Calculated properties

With GFN1-xTB (tight binding), we obtain for ZrTi3O8 (P1) (+0.5% biaxial strain in the (001) plane) (remark: doubtful: it relaxed to a cell whose proportions differ from the given one's by over 8%) a reciprocal of the direction-averaged inverse hole effective mass of 1.589 m0, an elastic strain energy of -1.550 meV atom⁻¹ and an average of the two in-plane principal stresses (tension taken as positive) of -2.118 GPa.
Calculations on CdO<sub>8</sub>W<sub>2</sub>Zn (P2) (ε<sub>biax</sub> = +3% in the (100) plane) with mBJ (remark: doubtful) yield a reciprocal of the direction-averaged inverse hole effective mass of 1.397 m0.
Calculations on ordered ZnS<sub>0.2</sub>Se<sub>0.8</sub> (R3m) (ε<sub>biax</sub> = +0.5% in the (0001) plane) with WC yield a reciprocal of the direction-averaged inverse hole effective mass of 0.265 m0, an elastic strain energy of 0.411 meV atom⁻¹ and an average of the two in-plane principal stresses (tension taken as positive) of 0.644 GPa.
Calculations on ordered Mg<sub>0.25</sub>Zn<sub>0.75</sub>S (Pm) with LAK yield a reciprocal of the direction-averaged inverse hole effective mass of 0.554 m0.
With GGA-PBE, we obtain for ordered Ge<sub>1.5</sub>Si<sub>1.5</sub>N<sub>4</sub> (R3) (ε<sub>biax</sub> = +1% in the (0001) plane) (remark: doubtful) a reciprocal of the direction-averaged inverse hole effective mass of 1.423 m0 and an elastic strain energy of 3.191 meV atom⁻¹.
With GGA-PBEsol, we obtain for strontium cerate (SrCeO<sub>3</sub>) (P3m1) a reciprocal of the direction-averaged inverse hole effective mass of 2.732 m0.
Calculations on Al5P2As2Sb (Imm2) with GGA-PBEsol (remark: doubtful) yield a reciprocal of the direction-averaged inverse hole effective mass of 0.397 m0.
With revPBE, we obtain for BrLiNiO<sub>6</sub> (P312) (remark: doubtful) a reciprocal of the direction-averaged inverse hole effective mass of 5.351 m0.
Calculations on a freestanding sheet of SSeZr (lattice parameters set to SnSSe values) with GGA-PBEsol yield a reciprocal of the direction-averaged inverse hole effective mass of 0.196 m0.
With GGA-PBEsol, we obtain for WZ indium phosphide a reciprocal of the direction-averaged inverse hole effective mass of 0.142 m0. In the lab, InP (P63mc) shows a hole mass of 0.25 m_e (nanostructure, in the basal plane, magneto-photoluminescence up to 29 T).
With GGA-PBEsol, we obtain for Al<sub>2</sub>GaO<sub>6</sub>Sc (I-42m) a reciprocal of the direction-averaged inverse hole effective mass of 1.330 m0.
With LDA+SOC, we obtain for HfS<sub>4</sub>Sn (P-3m1) (under 1 GPa) a reciprocal of the direction-averaged inverse hole effective mass of 0.589 m0.
Calculations on beta-tin nitride with SCAN (remark: doubtful) yield a reciprocal of the direction-averaged inverse hole effective mass of 2.491 m0.
With GGA-PBEsol, we obtain for Ba3SrTa2O9 (P-3m1) (remark: doubtful) a reciprocal of the direction-averaged inverse hole effective mass of 1.475 m0.
Calculations on monoclinic lanthanum tantalate (P2<sub>1</sub>/c) (uniaxial strain ε = -0.5% along [010]) with r2SCAN meta-GGA yield a reciprocal of the direction-averaged inverse hole effective mass of 1.901 m0, an elastic strain energy of 0.223 meV atom⁻¹ and a uniaxial stress (+ tensile, − compressive) of -1.008 GPa.
With r2SCAN meta-GGA, we obtain for tetragonal perovskite barium titanate (uniaxial strain ε = -0.8% along [001]) (remark: doubtful) a reciprocal of the direction-averaged inverse hole effective mass of 1.264 m0.
Calculations on rhombohedral potassium niobate with DFT-LDA (remark: doubtful) yield a reciprocal of the direction-averaged inverse hole effective mass of 1.378 m0.
With GGA-PBEsol, we obtain for O<sub>7</sub>Sc<sub>2</sub>Ti<sub>2</sub> (C2/m) (uniaxial strain ε = +0.75% along [100]) (remark: doubtful) a reciprocal of the direction-averaged inverse hole effective mass of 1.366 m0.
Calculations on ordered MoSe<sub>1.5</sub>Te<sub>0.5</sub> (P3m1) (ε<sub>biax</sub> = -0.5% in the (0001) plane) with r2SCAN meta-GGA yield a reciprocal of the direction-averaged inverse hole effective mass of 1.136 m0.
With GGA-PBE, we obtain for ordered Cd<sub>0.5</sub>Zn<sub>0.5</sub>Te (P3m1) (ε<sub>biax</sub> = -1% in the (0001) plane) a reciprocal of the direction-averaged inverse hole effective mass of 0.179 m0, an elastic strain energy of 1.855 meV atom⁻¹ and an average of the two in-plane principal stresses (tension taken as positive) of -0.783 GPa.
Calculations on Cd<sub>7</sub>SSe<sub>2</sub>Te<sub>4</sub> (Cm) with GGA-PBE (remark: doubtful) yield a reciprocal of the direction-averaged inverse hole effective mass of 0.374 m0.
With PW91, we obtain for HfZrTi2O8 (C222) (+4.5% biaxial strain in the (001) plane) (remark: doubtful) a reciprocal of the direction-averaged inverse hole effective mass of 2.100 m0.
With GGA-PBE, we obtain for a freestanding sheet of platinum diselenide (PtSe<sub>2</sub>) (+2.4% in-plane uniaxial strain perpendicular to the shortest lattice vector) (remark: doubtful) a reciprocal of the direction-averaged inverse hole effective mass of 0.700 m0.
Calculations on AlGa<sub>2</sub>N<sub>4</sub>Sc (P3m1) with WC yield a reciprocal of the direction-averaged inverse hole effective mass of 0.570 m0.
Calculations on In<sub>3</sub>N<sub>5</sub>Y<sub>2</sub> (R-3m) (lattice parameters set to Y<sub>2</sub>Sc<sub>3</sub>N<sub>5</sub> values) with GGA-PBE yield a reciprocal of the direction-averaged inverse hole effective mass of 0.427 m0.
With GLLB-SC, we obtain for Ba<sub>2</sub>O<sub>6</sub>SnTi (Amm2) (uniaxial strain ε = +2.4% along [001]) (remark: doubtful) a reciprocal of the direction-averaged inverse hole effective mass of 1.352 m0.
With PW91, we obtain for O<sub>6</sub>SnSr<sub>2</sub>Zr (I4/m) (ε<sub>biax</sub> = +2% in the (110) plane) (remark: doubtful) a reciprocal of the direction-averaged inverse hole effective mass of 2.106 m0.
Calculations on ordered Ge<sub>0.125</sub>Si<sub>0.875</sub> (Amm2) (+1% biaxial (100) strain at constant perpendicular cell length) with GFN1-xTB (tight binding) (remark: doubtful: the gap is so narrow that the bands may be inverted) yield a reciprocal of the direction-averaged inverse hole effective mass of 0.278 m0.
Calculations on As<sub>5</sub>Ga<sub>6</sub>P (P3m1) (lattice parameters set to Al<sub>6</sub>PAs<sub>5</sub> values) with GGA-PBEsol yield a reciprocal of the direction-averaged inverse hole effective mass of 0.082 m0.
With GGA-PBEsol, we obtain for CaO<sub>6</sub>SrTi<sub>2</sub> (I-42m) (remark: doubtful) a reciprocal of the direction-averaged inverse hole effective mass of 1.843 m0.
Calculations on HfO<sub>6</sub>Sr<sub>2</sub>Zr (P4/mmm) (under 5 GPa) with BLYP (remark: doubtful) yield a reciprocal of the direction-averaged inverse hole effective mass of 1.302 m0.
With r2SCAN+rVV10, we obtain for PbFCl-type yttrium oxychloride (remark: doubtful) a reciprocal of the direction-averaged inverse hole effective mass of 1.033 m0.